Simulation summary

We ran r2SCAN on LiZn2ScSe4 [I-42m] (at 0.5 GPa) and found that its cell volume per atom is 24 Å³ per atom.

We ran SevenNet-l3i5 (machine-learned potential) on Nb4B2SnP [P-6m2] and found that its cell volume per atom is 15 Å³ per atom.

When ScNiC2 [P4/nmm] is calculated with optB88-vdW, the cell volume per atom is 10 Å³ per atom.

When BaZrV2O8 [P-3m1] is calculated with PBEsol+U, the cell volume per atom is 16 Å³ per atom.

We ran r2SCAN on YInTe2 [Amm2] and found that its cell volume per atom is 29 Å³ per atom.

When CsRbCdZn2O4 [Cm] is calculated with r2SCAN, the cell volume per atom is 17 Å³ per atom.

We ran HSE06 on Cu2MnSiSe4 [I-42m] and found that its cell volume per atom is 22 Å³ per atom.

We ran r2SCAN on SbTe2Se3 [Pm] and found that its cell volume per atom is 29 Å³ per atom.

We ran r2SCAN on magnesium boron nitride [P4/mmm] (at 5 GPa) and found that its cell volume per atom is 10 Å³ per atom. Experiment gives Mg3BN3 (P63/mmc) at ambient pressure a volume of 12.46 Å³/atom (diffraction).

When Li3Sn [Fm-3m] (at 3 GPa) is calculated with PBEsol, the cell volume per atom is 16 Å³ per atom.

We ran PBEsol on VCrW [I4mm] and found that its cell volume per atom is 13 Å³ per atom.

We ran PET-MAD-S 1.6+D3(BJ) (machine-learned potential) on SnPtS2Se2 [C2/m] (+0.8% uniaxial strain along [001]) and found that its cell volume per atom is 23 Å³ per atom.

We ran r2SCAN on BaZn [P4/mmm] and found that its cell volume per atom is 34 Å³ per atom.

We ran HSE06 on Ge5Si2C [Cmm2] (at 4 GPa) and found that its cell volume per atom is 18 Å³ per atom.

We ran r²SCAN+rVV10 on CuAg4Sn [C2/m] and found that its cell volume per atom is 17 Å³ per atom.

When In2PbBr6 [R3] is calculated with PET-MAD-S 1.6 (machine-learned potential), the cell volume per atom is 34 Å³ per atom.

When Ag4Zn2InGa [Cmmm] is calculated with HSE06, the cell volume per atom is 17 Å³ per atom.

When Ca3Cd2Al [P4/mmm] is calculated with PBEsol, the cell volume per atom is 26 Å³ per atom.

We ran r2SCAN on InPS3Se [P1] (+3% uniaxial strain along [001]) and found that its cell volume per atom is 26 Å³ per atom.

We ran LDA on NbRuBi [F-43m] and found that its cell volume per atom is 20 Å³ per atom.

When Ca6Sn2O [Fm-3m] is calculated with SevenNet-l3i5 (machine-learned potential), the cell volume per atom is 27 Å³ per atom.

When Cs2K2OBr2 [I4/mmm] is calculated with SCAN, the cell volume per atom is 35 Å³ per atom.

We ran r²SCAN+D3(BJ) on uzonite (tetraarsenic pentasulfide) (at 2 GPa) and found that its cell volume per atom is 23 Å³ per atom. In the lab, As4S5 (P21/m) at ambient pressure shows a volume of 25.17 Å³/atom (diffraction).

When Al2B6N5P3 [P3m1] (-3% biaxial strain in the (0001) plane) is calculated with r2SCAN, the cell volume per atom is 9 Å³ per atom.

When Pd2In3 [P-3m1] is calculated with WC, the cell volume per atom is 20 Å³ per atom.

When CsKAl2Pb2 [P4mm] is calculated with AM05, the cell volume per atom is 35 Å³ per atom.

We ran HSE06 on NbVMo2 [Fm-3m] and found that its cell volume per atom is 15 Å³ per atom.

When BeZn2STe2 [P63mc] (+1.5% biaxial strain in the (11-20) plane) is calculated with PBEsol, the cell volume per atom is 23 Å³ per atom.

When Si3Sn [Pm-3m] is calculated with vdW-DF3-opt1, the cell volume per atom is 18 Å³ per atom.

When K3InBr4 [I4/mmm] is calculated with PET-OMat-S (machine-learned potential), the cell volume per atom is 38 Å³ per atom.

When bcc niobium metal (+2% biaxial strain in the (001) plane) is calculated with GFN1-xTB (tight binding), the cell volume per atom is 19 Å³ per atom. In the lab, unstrained Nb (Im-3m) shows a volume of 17.98 Å³/atom (diffraction).

When SnCd3SeTe3 [R3m] is calculated with PBEsol, the cell volume per atom is 33 Å³ per atom.